Computed values

crystal; symmetry; system; functional; result; observed
SnVS₂Se₂; Pm; +4.5% (100) biaxial strain; rev-vdW-DF2; "lattice constant a 5.466 Å; lattice constant b 3.684 Å; lattice constant c 6.771 Å; density 4.771 g/cm³; mean distance to the nearest neighbour 2.473 Å; shortest distance from Se to its first shell of neighbours 2.430 Å"; -
AlAuAg; Fmm2; -; DFT (r2SCAN); "lattice constant a 4.675 Å; lattice constant b 4.679 Å; lattice constant c 8.985 Å; density 11.21 g/cm³; mean distance to the nearest neighbour 2.712 Å"; -
Al₄GaN₂P₃; I-4m2; uniaxial [001] strain of +0.5%; hybrid DFT (HSE06); "lattice constant a 3.572 Å; lattice constant c 24.67 Å; density 3.151 g/cm³; mean distance to the nearest neighbour 2.121 Å; shortest distance from N to its first shell of neighbours 2.002 Å; longest distance from N to its first shell of neighbours 2.007 Å"; -
MnZrO₄; P2₁/c; external pressure of 3 GPa; DFT (r2SCAN); "lattice constant a 5.473 Å; lattice constant b 4.656 Å; lattice constant c 5.470 Å; density 5.380 g/cm³; mean distance to the nearest neighbour 1.915 Å; shortest distance from O to its first shell of neighbours 1.857 Å"; -
Si3As4; P-43m; -3% uniaxial strain along [111]; DFT (r2SCAN); "lattice constant a 5.295 Å; density 4.299 g/cm³; mean distance to the nearest neighbour 2.370 Å; shortest distance from As to its first shell of neighbours 2.364 Å; longest distance from As to its first shell of neighbours 2.405 Å; mean transverse strain 0.565 %"; -
Co3Al4; I4/mmm; -; DFT (PBEsol); "lattice constant a 2.991 Å; lattice constant c 19.29 Å; density 5.478 g/cm³; mean distance to the nearest neighbour 2.421 Å; shortest distance from Co to its first shell of neighbours 2.370 Å; longest distance from Co to its first shell of neighbours 2.991 Å"; -
YMg₂AsO₆; R3; R3-type order, 54% pairs of dissimilar atoms; hybrid DFT (HSE06); "lattice constant a 5.189 Å; lattice constant c 13.54 Å; density 4.867 g/cm³; mean distance to the nearest neighbour 1.915 Å"; -
AlZr₃N; Cmcm; uniaxial [001] strain of +1.5%; DFT (r2SCAN); "lattice constant a 3.361 Å; lattice constant b 11.49 Å; lattice constant c 9.123 Å; density 5.930 g/cm³; mean distance to the nearest neighbour 2.399 Å; shortest distance from Zr to its first shell of neighbours 2.257 Å"; AlZr3N (Cmcm): a = 3.369, b = 11.498, c = 8.982 Å (single crystal, single-crystal X-ray diffraction, on the paper's own axes)